compound  space group  case  method  remark  result  lab value
MnCr2SnSe6  R3  -  MACE-MPA-0 (machine-learned potential)  -  lowest optical phonon at the zone centre (negative if imaginary) 62.69 cm⁻¹  -
La₂CoLiC  P4/mmm  -  PBEsol  -  lowest optical phonon at the zone centre (negative if imaginary) 23.10 cm⁻¹  -
Ba₇Sc₃N₂  I4/mmm  -  PET-MAD-S 1.6 (machine-learned potential)  -  lowest optical phonon at the zone centre (negative if imaginary) 18.43 cm⁻¹  -
SrCu₂SnSb₂  P3̄m1  -  LDA  -  lowest optical phonon at the zone centre (negative if imaginary) 22.14 cm⁻¹  -
MgSiO3  Pbca  +4.5% shear strain between [010] and [001]  r²SCAN  -  lowest optical phonon at the zone centre (negative if imaginary) 81.64 cm⁻¹  -
Li₄AuCu₃  Pmm2  -  PET-OMat-S (machine-learned potential)  -  lowest optical phonon at the zone centre (negative if imaginary) -38.17 cm⁻¹  -
CsBiTe₂  R3m  -  PET-MAD-S 1.6 (machine-learned potential)  -  lowest optical phonon at the zone centre (negative if imaginary) 40.57 cm⁻¹  -
NbCoNiCu  Pmmm  -  SevenNet-0 (machine-learned potential)  doubtful: it relaxed to a cell whose proportions differ from the given one's by over 8%  lowest optical phonon at the zone centre (negative if imaginary) 74.45 cm⁻¹  -
LaLuAl₂O₆  P4/mmm  -  SevenNet-l3i5 (machine-learned potential)  -  lowest optical phonon at the zone centre (negative if imaginary) -198.8 cm⁻¹  -
vacancy-ordered double perovskite rubidium hexachloroplatinate(IV)  -  -  r²SCAN  -  lowest optical phonon at the zone centre (negative if imaginary) 50.49 cm⁻¹; mean electronic relative permittivity 3.107; long-wavelength refractive index (mean over directions) 1.762; birefringence (extraordinary less ordinary index) 0.000  refractive index 1.817 (powder, at 589 nm, grain immersion in white light)
ScMnSi  Pnma  -  PET-OMat-S (machine-learned potential)  -  lowest optical phonon at the zone centre (negative if imaginary) 140.2 cm⁻¹  -
C₁₂Cl₈N₄O₂  C2/m  -  SevenNet-l3i5+D3(BJ) (machine-learned potential)  -  lowest optical phonon at the zone centre (negative if imaginary) -80.39 cm⁻¹  -
Mg₃LiCu₂  P4/mmm  -  PET-OMat-S (machine-learned potential)  -  lowest optical phonon at the zone centre (negative if imaginary) 90.78 cm⁻¹  -
La₂As₄O₈BrCl  I4/mmm  -  MACE-MPA-0 (machine-learned potential)  -  lowest optical phonon at the zone centre (negative if imaginary) -366.1 cm⁻¹  -
NbMnCoPt  Pmmm  -  r²SCAN  doubtful  lowest optical phonon at the zone centre (negative if imaginary) 129.5 cm⁻¹  -
WHfSi₃C₅  P3m1  -  PET-OMat-S (machine-learned potential)  -  lowest optical phonon at the zone centre (negative if imaginary) 53.14 cm⁻¹  -
BaCu₂S₂  I4/mmm  -  MACE-MPA-0 (machine-learned potential)  -  lowest optical phonon at the zone centre (negative if imaginary) 58.70 cm⁻¹  -
Ti3MoAl2  Cmmm  -  PET-MAD-S 1.6 (machine-learned potential)  -  lowest optical phonon at the zone centre (negative if imaginary) 84.88 cm⁻¹  -
Ti₂NiLi₅  I4/mmm  -  HSE06  -  lowest optical phonon at the zone centre (negative if imaginary) 68.07 cm⁻¹  -
Cs2CaZn2S4  C2/m  -  PET-OMAD-S (machine-learned potential)  -  lowest optical phonon at the zone centre (negative if imaginary) 29.27 cm⁻¹  -
4H-GeC  P63mc  -4.5% uniaxial strain along [0001], other dimensions held  PBEsol  -  lowest optical phonon at the zone centre (negative if imaginary) 116.5 cm⁻¹; mean electronic relative permittivity 7.783; long-wavelength refractive index (mean over directions) 2.790; birefringence (extraordinary less ordinary index) -0.054  -
YRu  R3̄m  -  HSE06  -  lowest optical phonon at the zone centre (negative if imaginary) 135.9 cm⁻¹  -
Mo₇Al  Fm3̄m  -  EAM (force field)  -  lowest optical phonon at the zone centre (negative if imaginary) 89.71 cm⁻¹  -
NpPt  Cmcm  +3% biaxial strain in the (001) plane, other dimensions held  PET-OMat-S (machine-learned potential)  -  lowest optical phonon at the zone centre (negative if imaginary) 48.13 cm⁻¹  -
HfCo₂Ni₂In₃  P4̄m2  -  MACE-MPA-0 (machine-learned potential)  -  lowest optical phonon at the zone centre (negative if imaginary) 87.85 cm⁻¹  -
ordered MoS₀.₅Se₁.₅  P3m1  +3% biaxial strain in the (0001) plane, other dimensions held  PET-OMat-S+D3(BJ) (machine-learned potential)  -  lowest optical phonon at the zone centre (negative if imaginary) 23.14 cm⁻¹  -
Mn₄PtNi₅  C2/m  -  SevenNet-0 (machine-learned potential)  -  lowest optical phonon at the zone centre (negative if imaginary) 49.63 cm⁻¹  -
Nb₂Ag  I4/mmm  -  MACE-MPA-0 (machine-learned potential)  -  lowest optical phonon at the zone centre (negative if imaginary) 90.34 cm⁻¹  -
ScMnCu2  P4/mmm  -  PBEsol  -  lowest optical phonon at the zone centre (negative if imaginary) 126.9 cm⁻¹  -
Cd₃SeTe₂  I4̄m2  on the lattice of Hg3SeTe2  LDA  -  lowest optical phonon at the zone centre (negative if imaginary) 20.94 cm⁻¹  -
Fe₄InGaN₂  P6̄m2  -  PBEsol  -  lowest optical phonon at the zone centre (negative if imaginary) 72.41 cm⁻¹  -
Sc₂SnSe  Cmcm  -  PET-MAD-S 1.6 (machine-learned potential)  -  lowest optical phonon at the zone centre (negative if imaginary) 39.89 cm⁻¹  -